r²SCAN gives AlCu2InO4 (11-20) (P-3m1) (4.7 Å slab) an E_vac − E_VBM of 4.5 eV. MACE-MPA-0 (machine-learned potential) gives Ti2Se2STe (P3m1) (remark: doubtful: it includes the strain energy of another functional's geometry) a heat of formation of -0.9 eV per atom. PBE+D3(BJ) predicts that Sn substituting for Mo (site 1 of 2) in MoSSe (P-1) (1 in every 8 substituted) has a substitutional energy of 4.8 eV. RPBE gives the (010) surface of CoCuGaAs (Pmn21) (17.3 Å film) a work function of 4.3 eV. PBE0@PBE gives the (001) surface of orthorhombic BaCl2 (Pnma) (9.4 Å film) a conduction band minimum below the vacuum level of 1.0 eV. PET-MAD-S 1.6 (machine-learned potential) gives TiWC (P3m1) a minimum optical phonon frequency ω_min at the Γ point (imaginary modes negative) of 171.8 cm^-1. r2SCAN+rVV10 gives a nanosheet of Ge2SSe (Pmc21) (layer number N = 1) an E_vac − E_VBM of 4.8 eV. In the lab, Ge2SSe (alloy, Pnma) shows an ionisation energy of 5.6 eV (XPS). HSE06 predicts that Sr2H3I (11-20) (P-3m1) (10.6 Å slab) has a conduction band minimum below the vacuum level of 1.1 eV.